formula  symmetry  case  experiment  functional  remark  result
WMoN2  P3m1  neutral N vacancy (site 2 of 4), 32-atom cell  -  DFT-PBE  -  density of states within about 0.4 eV of the Fermi energy 0.403 states/eV per atom
Bi₂Sb₂SeTe₅  C2/m, monoclinic  ultrathin sheet, 2 monolayers  -  r²SCAN+rVV10  -  VBM depth below vacuum 4.96 eV
quartz-type germanium oxide (0001) surface  -  d_slab = 7.7 Å  -  PBE+D3(BJ)  -  electron affinity (EA) 5.60 eV
LiF₂H  R3̄m, rhombohedral  -  -  hybrid DFT (HSE06)  -  calculated largest energy gap near the Fermi level 10.35 eV; calculated gap between the highest occupied and lowest unoccupied levels 10.35 eV
MgZnSn₂O₆  R3, rhombohedral  neutral vacant Sn site (site 1 of 2), supercell size: 40 atoms  -  DFT-PBEsol  -  mean outward relaxation of the nearest neighbours around the defect 0.203 Å; max. displacement of host atoms 0.277 Å
ordered Ta₀.₂₅Nb₀.₇₅N (100) surface  Imm2, orthorhombic  d_slab = 5.9 Å  -  DFT (r2SCAN)  -  density of states within about 0.2 eV of the Fermi energy 0.565 states/eV per atom
Ta₂NbCN₂ (010) surface  Amm2, orthorhombic  d_slab = 4.6 Å  -  DFT-PBE  -  calculated electronic band gap 0.00 eV
NbMoCr2N2  P4mm  (110) surface, 8.5 Å film  -  DFT-PBEsol  doubtful: it includes the strain energy of another functional's geometry  surface energy σ 2.08 J/m^2
CdMgTe2  P3m1  (11-20) surface, 9.3 Å film  -  DFT-PBEsol  -  calculated electronic band gap 1.94 eV
ordered Ge₀.₅Si₀.₅O₂ (010) surface  P2₁/c, monoclinic  d_slab = 8.6 Å  -  DFT-PBEsol  -  calculated minimum direct energy gap 2.992 eV
bismuth telluride chloride  P6₃mc, hexagonal  ultrathin sheet, 1-layer-thick film  -  PBE+D3(BJ)  doubtful  electron affinity (EA) 4.96 eV
RuPt3Ni2  C2/m  -  -  DFT-PBEsol  -  mean atomic volume 13.4 Å³ per atom
wurtzite InP  P63mc  (10-10) surface, 10.7 Å film  InP (F-43m): surface energy = 0.86 J/m² (single crystal, (110) face, indentation bend fracture)  DFT-PBE  doubtful: it includes the strain energy of another functional's geometry  surface energy σ 0.53 J/m^2
BaAg₂SnSe₄ (010) surface  I222, orthorhombic  d_slab = 11.6 Å  -  DFT-PBE  -  electron affinity (EA) 4.23 eV
ilmenite cadmium titanium oxide (101̄1) surface  -  d_slab = 13.0 Å  CdTiO3 (R-3): band gap = 3.98 eV (film, 125.07 nm, UV-Vis transmission)  DFT (r2SCAN)  -  calculated electronic band gap 3.16 eV
TaMoS4  -  sheet  -  DFT-PBEsol  -  E_vac − EF 5.96 eV
TiPdSi₂ (010) surface  Pmc2₁, orthorhombic  d_slab = 4.8 Å  -  optB88-vdW  -  VBM depth below vacuum 4.72 eV
NaBiO₂  C2/c, monoclinic  -  -  PBE+D3  -  calculated electronic band gap 1.19 eV
TiGeSi (110) surface  Fdd2, orthorhombic  d_slab = 4.2 Å  -  DFT (r2SCAN)  -  E_vac − EF 4.51 eV
orthorhombic Ag₃Sn (100) surface  -  d_slab = 4.9 Å  -  PBE+D3  -  density of states within about 0.2 eV of the Fermi energy 0.544 states/eV per atom
ordered Sn₀.₁₂₅Si₀.₈₇₅C  Pm, monoclinic  neutral vacant Si site (site 1 of 7), pure-element reservoirs, 32-atom supercell  -  DFT (r2SCAN)  -  energy of formation 7.41 eV
boron phosphide  -  thin film exposing the (110) face, approximately 8 Å thick, with As on the outermost P sites  -  HSE06@PBE  -  VBM depth below vacuum 5.59 eV
cadmium(II) chloride  R3̄m, rhombohedral  ultrathin sheet, 4 monolayers  -  DFT (LDA)  -  cleaving energy 0.22 J/m^2
ordered Sn₀.₅Ge₂.₅N₄  Pm, monoclinic  -  -  DFT-PBEsol  -  mean atomic volume 13.0 Å³ per atom